First-principles data

Compound; Space group; System; Functional; Remark; Result; lab value
CuCd₂InSe₄; Cm; -; HSE06 hybrid DFT; -; theoretical energy band gap 0.69 eV; CuCd2InSe4 (alloy, F-43m): band gap 1.05 eV
HfFeRhIn; P4₂/mmc; -; r2SCAN meta-GGA; -; V/N 15.7 A^3/atom; -
Cs₂CaZn₂S₄; C2/m; on the lattice of Cs2CaCd2S4; HSE06 hybrid DFT; -; theoretical direct band gap 3.381 eV; -
CoAl2SO8; Cmmm; +1.6% biaxial strain in the (001) plane; r2SCAN-L; -; "DOS near E_F (about ±0.4 eV) 0.158 states/eV per atom; spin polarisation in the vicinity of the Fermi level -68.35 %; highest spin magnetic moment among all atomic sites 0.669 μ_B"; -
TiTaNiSi₃; Amm2; -; MACE-MPA-0 (machine-learned potential); -; V/N 14.3 A^3/atom; -
KTlZn₂Bi₂; P3̄m1; -; SevenNet-l3i5 (machine-learned potential); -; frequency of the lowest Γ-point optical mode (negative values denote imaginary frequencies) 25.95 cm^-1; -
CdHfO₃; R3̄; -; MACE-MPA-0 (machine-learned potential); -; "second-order elastic constant C44 26.87 GPa; polycrystalline Poisson's ratio ν (Hill average) 0.361; polycrystalline longitudinal sound velocity 4.771 km s⁻¹; transverse sound velocity v_t of the polycrystalline aggregate 2.224 km s⁻¹; Debye temperature from elastic constants 312.9 K"; -
W3VS7Te; P3m1; spins alternating (10-10) planes; rev-vdW-DF2; -; "mass per unit volume 7.090 g cm⁻³; average distance from each atom to its closest neighbor 2.426 Å"; -
Mn3FePd4; P2/m; -1% biaxial strain in the (001) plane; DFT (PBEsol); -; magnetic moment 2.02 μB/atom; -
Ta7Fe; I4/mmm; -; PET-OMat-S (machine-learned potential); -; frequency of the lowest Γ-point optical mode (negative values denote imaginary frequencies) 92.42 cm^-1; -
Ba₄Zn₆TlGaSn₈; I4̄2m; -; rev-vdW-DF2; doubtful: it includes the strain energy of another functional's geometry; ΔH_f -0.38 eV per atom; -
rocksalt KBr; -; +1.5% uniaxial strain along [111]; DFT (PBEsol); -; "elastic strain energy 0.314 meV/atom; applied uniaxial stress (σ > 0 for tension) 0.211 GPa"; -
ordered Ga₀.₇₅Al₀.₂₅P₀.₅Sb₀.₂₅As₀.₂₅; P1; at 2 GPa; DFT (PBEsol); -; orientationally averaged effective hole mass (harmonic average) 0.154 m₀; -
Li₃AcSb₂; P3̄m1; on the lattice of Li3AcBi2; HSE06 hybrid DFT; -; theoretical direct band gap 1.332 eV; -
AlSe₂; P1̄; -; MVS; -; theoretical direct band gap 1.771 eV; -
karelianite (V₂O₃); -; +2% uniaxial strain along [11-20]; PBEsol+DMFT; -; theoretical energy band gap 0.00 eV; unstrained V2O3 (C2/c): band gap 0.6 eV (at an unstated temperature)
ZrPt₂S₆; C2/m; -1.5% uniaxial strain along [010]; r2SCAN+D3(BJ); -; V/N 19.9 A^3/atom; -
RaSb₂O₆; P3̄1m; -; SCAN0; -; theoretical direct band gap 5.735 eV; -
Hg₃Mn₄S₃Te₄; R3m; -; r2SCAN meta-GGA; -; magnetic moment 1.42 μB/atom; -
Mn3Co4; I4/mmm; -; r2SCAN meta-GGA; -; "DOS near E_F (about ±0.2 eV) 0.733 states/eV per atom; spin polarisation in the vicinity of the Fermi level 40.99 %; highest spin magnetic moment among all atomic sites 3.359 μ_B"; -
CsNO₂; P3₁21; -; DFT-LDA; -; ΔH_f -1.24 eV per atom; CsNO2 (Pm-3m): formation enthalpy -369.45 kJ/mol, or -0.95727 eV/atom (298.15 K)
CuAgSb₂Se₄; Pmn2₁; -; DFT (PBEsol); -; effective mass of electrons 0.55 m₀; -
MgMnIn₄Se₈; R3m; -; HSE12s; not the ground state; highest spin magnetic moment among all atomic sites 4.597 μ_B; -
MgInVCl₆; P312; -; DFT (PBEsol); -; V/N 25.6 A^3/atom; -
TiRhAgAl; I4̄m2; -; r2SCAN meta-GGA; -; "DOS near E_F (about ±0.2 eV) 0.802 states/eV per atom; mean magnitude of the group velocity on the Fermi surface 2.684 10⁵ m/s"; -
Cu2SiSe3; Cc; +1.5% biaxial strain in the (100) plane; r2SCAN meta-GGA; -; V/N 21.1 A^3/atom; -
La₂NiAl₄Ge₂; I4/mmm; -; PET-OMat-S (machine-learned potential); without LO-TO splitting; top zone-centre optical mode 360 cm^-1; -
Cu10AlIn; P-62m; +2% biaxial strain in the (0001) plane; rMS-RPBEl; -; theoretical energy band gap 0.00 eV; -
C₅H₉Br₄Hg₂NO₂; P1; -; r2SCAN+rVV10; doubtful; orientationally averaged effective hole mass (harmonic average) 2.031 m₀; -
B2Al2NP3; P3m1; -0.5% uniaxial strain along [11-20]; r2SCAN meta-GGA; -; "unit cell dimension a 3.313 Å; c-axis length 11.33 Å; mass per unit volume 2.821 g cm⁻³; average distance from each atom to its closest neighbor 1.946 Å; shortest B–neighbor distance in the first coordination shell 1.590 Å; maximum distance from B to its first-shell neighbors 2.019 Å"; -
ScMn₂In₄; I4/mmm; -; r2SCAN meta-GGA; -; "DOS near E_F (about ±0.2 eV) 0.611 states/eV per atom; spin polarisation in the vicinity of the Fermi level -19.58 %; VRH shear modulus G 28.67 GPa; E_Hill 73.99 GPa; second-order elastic constant C11 96.87 GPa; second-order elastic constant C12 62.71 GPa"; -
ordered Ga₀.₆Al₀.₄P₀.₈Sb₀.₂; Cm; -; DFT (PBEsol); -; V/N 21.7 A^3/atom; -